Calculated properties

PtHg (P4/mmm); vdW-DF-cx; volume 17 Å³ per atom [measured: volume 16.88 Å³/atom (diffraction)]
BeSO4 (beryllium sulphate) (I-4, no. 82); PBE0; volume 12 Å³ per atom [measured: volume 11.59 Å³/atom (diffraction)]
rutile TiO2 (P42/mnm); MACE-MPA-0 (a learned potential that was trained on PBE), at its own relaxed structure and not DFT's; volume 11 Å³ per atom [measured: volume 10.39 Å³/atom (300 K, diffraction)]
alpha-P4S3 (Pnma); PET-OMATPES (a learned potential that was trained on r²SCAN), at its own relaxed structure and not DFT's; volume 26 Å³ per atom [measured: volume 24.29 Å³/atom (diffraction)]
K4Nb6O17 (tetrapotassium hexaniobate) (Pna21, no. 33); optB86b-vdW; volume 16 Å³ per atom [measured: volume 15.55 Å³/atom (diffraction)]
isoferroplatinum (Pt3Fe); PBE+D3; volume 14 Å³ per atom [measured: volume 14.42 Å³/atom (diffraction)]
sursassite Mn2Al3Si3O14H3; rev-vdW-DF2; volume 9 Å³ per atom [measured: volume 9.33 Å³/atom (diffraction)]
MgBr2 (P-3m1); LDA; volume 25 Å³ per atom
Tm2S3 (Ia-3); r²SCAN+D4; volume 24 Å³ per atom [measured: volume 24.35 Å³/atom (diffraction)]
Au2V (Cmcm, no. 63); AM05; volume 16 Å³ per atom [measured: volume 15.93 Å³/atom (diffraction)]
KTA (KTA); r²SCAN+rVV10; volume 14 Å³ per atom [measured: volume 14.43 Å³/atom (293 K, diffraction)]
ilmenite-type sodium bismuthate(V); MS2; volume 14 Å³ per atom [measured: volume 14.31 Å³/atom (diffraction)]
orpiment (diarsenic trisulfide) (P21/c, no. 14); r²SCAN0; volume 26 Å³ per atom [measured: volume 23.38 Å³/atom (diffraction)]
TiB (Pnma); rev-vdW-DF2; volume 11 Å³ per atom [measured: volume 10.67 Å³/atom (diffraction)]
A-type praseodymium sesquioxide; r²SCAN; volume 16 Å³ per atom [measured: Pr2O3 (P321): volume 15.40 Å³/atom (diffraction)]
chalcopyrite silver gallium diselenide; r²SCAN; volume 25 Å³ per atom [measured: volume 24.42 Å³/atom (diffraction)]